First-principles data

compound, space group, case, functional, calculated smallest direct gap [eV], observed
MgPbS2, Pmmn, -, LDA, 1.375, -
SeTeW, P6_3mc, "free-standing 2D crystal, 3 monolayers", HSE03, 0.226, -
InS, C2/m, "free-standing 2D crystal, layer number N = 1", GLLB-SC, 3.600, "bulk InS (β, orthorhombic): smallest direct gap = 2.58 eV"
Cs2I6Sn, Fm-3m, "(1 1 1) facet, 13.3 Å thick film", GGA-PBEsol, 0.249, -
BeF2, P6222, "(10-11) surface, 6.6 Å film", GGA-PBEsol, 6.742, -
AsK4PZn, R3m, "(11-20) facet, 8.5 Å thick film", GGA-PBEsol, 0.327, -
ordered NaCl0.6Br0.4, C2/m, "(1 0 0) facet, 9.1 Å thick film", GGA-PBEsol, 4.391, -
WMo2S6, Cm, "sheet, 2 layers", HSE06@PBE, 2.194, -
CdO, F-43m, "(1 1 0) facet, 14.2 Å thick film", HSE, 1.318, "bulk CdO (rocksalt, Fm-3m): smallest direct gap = 2.3 eV (optical band gap)"
CsO, Immm, "(0 1 0) facet, 9.5 Å thick film", GGA-PBEsol, 1.207, -
AlO3Sc, R3c, "(11-20) facet, 10.1 Å thick film", LDA, 3.787, -
InAlN2, R-3m, -, GGA-PBEsol, 2.292, "Al0.5In0.5N (alloy, wurtzite, P63mc): optical gap = 2.56 eV (film, sputtered on sapphire, degenerate n-type 10^20-10^21 cm-3, Burstein-Moss shifted)"
hexagonal GaS, -, "free-standing 2D crystal, 3 monolayers", PBE+D3(BJ), 1.937, "bulk GaS (P63/mmc): smallest direct gap = 2.8 eV (298 K, approximate one-photon absorption edge)"
BN, Fmm2, "sheet, 3 layers", HSE06@PBE, 5.517, "BN (hexagonal (h-BN), P63/mmc): smallest direct gap = 6.4 eV (film, 300 K, photocurrent spectroscopy)"
Hf2TiS6, C2/m, -, HSE03, 1.034, -
ordered Sn0.5Ge0.25Si0.25, R3m, "(11-20) facet, 6.4 Å thick hydrogen-passivated film", GGA-PBEsol, 1.342, -